Computed values

LiGdAg8Hg14B8Se32 [P-4] was studied in r2SCAN+rVV10, where its average volume per atom equals 23.6 Å3/atom.
Within r2SCAN, hexagonal Mg-Ru compound Mg2Ru [No. 189] is found to have an average volume per atom of 16.3 Å3/atom.
tetragonal silver copper tantalum selenide (AgCu2TaSe4) [No. 111] was studied in r2SCAN, where its average volume per atom equals 25.0 Å3/atom.
As measured, KPO3 (Pnma) has a volume of 17.11 Å³/atom (diffraction). Within r2SCAN, KPO3 [P213] is found to have an average volume per atom of 17.3 Å3/atom.
Within r2SCAN, rhombohedral CoSbS3 [No. 148] is found to have an average volume per atom of 21.5 Å3/atom.
In the lab, NbC (Fm-3m) shows a volume of 11.16 Å³/atom (diffraction). monoclinic niobium carbide (NbC) [No. 10] (nonmagnetic calculation) was studied in r2SCAN, where its average volume per atom equals 11.2 Å3/atom.
Zr5Ge3Te [P21/c] was studied in r2SCAN, where its average volume per atom equals 20.3 Å3/atom.
Within HSE06, triclinic PbMn13SeS13 [No. 1] is found to have an average volume per atom of 18.5 Å3/atom.
trigonal rubidium calcium gold arsenide (RbCaAu2As2) [No. 164] was studied in r2SCAN, where its average volume per atom equals 26.2 Å3/atom.
Experimentally, NiGa (Pm-3m) has a volume of 12.09 Å³/atom (diffraction). Within r2SCAN, B2 NiGa [Pm-3m] is found to have an average volume per atom of 11.9 Å3/atom.
When HgV2O6 (Pbca) is measured, the volume is 11.69 Å³/atom (293 K, diffraction). Within r2SCAN+rVV10, orthorhombic mercury vanadium oxide (HgV2O6) [No. 68] is found to have an average volume per atom of 12.5 Å3/atom.
Within r2SCAN+rVV10, In2AlSb3 [P42/mnm] is found to have an average volume per atom of 34.5 Å3/atom.
Ru2ZnSn [P4/mmm] was studied in r2SCAN+rVV10, where its average volume per atom equals 14.7 Å3/atom.
hexagonal thorium cobalt nickel hydride (ThCoNiH2) [No. 194] was studied in r2SCAN, where its average volume per atom equals 11.7 Å3/atom.
Measurements on HgAs2O6 (P-31m) find a volume of 11.28 Å³/atom (293 K, diffraction). Within r2SCAN+rVV10, HgAs2O6 [P-31m] is found to have an average volume per atom of 11.4 Å3/atom.
Within r2SCAN+rVV10, orthorhombic AgAlSeS [No. 33] is found to have an average volume per atom of 22.6 Å3/atom.